DFT results

When orthorhombic BaPtBe in Cmce is calculated with r2SCAN+rVV10, the formation energy is -0.58 eV per atom. When tetragonal CdClF in P4/nmm is calculated with r2SCAN+rVV10, the formation energy is -1.92 eV per atom. When cubic Mn$_{3}$GaC in Pm$\bar{3}$m is calculated with r²SCAN, the formation energy is -0.16 eV per atom. When trigonal Cs$_{3}$TlV$_{2}$O$_{6}$F$_{2}$ in P$\bar{3}$m1 is calculated with BEEF-vdW, the formation energy is -2.40 eV per atom. When tetragonal SrScSn in I4/mmm is calculated with r²SCAN, the formation energy is -0.69 eV per atom. We ran r²SCAN on ScNiC2 in P4/nmm and found that its formation energy is -0.37 eV per atom. When hexagonal AcPt$_{3}$Ge$_{2}$ in P6/mmm is calculated with GGA-PBE, the formation energy is -0.69 eV per atom. When tetragonal Ir$_{2}$AlB$_{2}$ in I4/mmm is calculated with GGA-PBE, the formation energy is -0.42 eV per atom. When Ni2SmSi2 in No. 139 is calculated with r²SCAN, the formation energy is -0.85 eV per atom. We ran r2SCAN+rVV10 on ThBeP2 in I-42d and found that its formation energy is -0.87 eV per atom. When rhombohedral CaSn$_{2}$P$_{2}$ in R$\bar{3}$m is calculated with r2SCAN+rVV10, the formation energy is -0.61 eV per atom. When β-PdCu is calculated with r²SCAN, the formation energy is -0.12 eV per atom. Experimentally, it has a formation enthalpy of -25.3 kJ/mol. When cubic Ra$_{2}$SrTeO$_{6}$ in Fm$\bar{3}$m is calculated with r²SCAN, the formation energy is -2.51 eV per atom. When cubic FeNiAl$_{2}$ in Fm$\bar{3}$m is calculated with r²SCAN, the formation energy is -0.45 eV per atom. In experiments on AlFe0.5Ni0.5 (alloy, Pm-3m), the formation enthalpy is -89 kJ/mol, or -0.4612 eV/atom (high-temperature direct synthesis calorimetry). When hexagonal LuRu$_{3}$B$_{2}$ in P6/mmm is calculated with r²SCAN, the formation energy is -0.51 eV per atom. We ran r²SCAN on monoclinic Na$_{2}$Y(CO$_{3}$)$_{2}$(OH) in C2/c and found that its formation energy is -2.14 eV per atom. We ran r2SCAN+rVV10 on orthorhombic PbThSe$_{3}$ in Pnma and found that its formation energy is -1.44 eV per atom. We ran r²SCAN on monoclinic RbBa$_{3}$(N$_{3}$)Te$_{3}$ in P2$_{1}$/c and found that its formation energy is -1.32 eV per atom. We ran r²SCAN on trigonal Th$_{2}$(CN$_{2}$)N$_{2}$ in P$\bar{3}$m1 and found that its formation energy is -1.47 eV per atom. We ran GGA-PBE on WCo3 in Pm-3m and found that its formation energy is -0.05 eV per atom. We ran r2SCAN+rVV10 on BeNH in P4/nmm and found that its formation energy is -0.90 eV per atom. We ran r²SCAN on cubic Bi$_{2}$Si$_{3}$O$_{6}$(BO$_{3}$)$_{2}$ in I2$_{1}$3 and found that its formation energy is -2.41 eV per atom. We ran GGA-PBE on Au and found that its formation energy is 0.00 eV per atom. We ran r2SCAN+rVV10 on trigonal NaYPo$_{2}$ in P$\bar{3}$m1 and found that its formation energy is -1.28 eV per atom.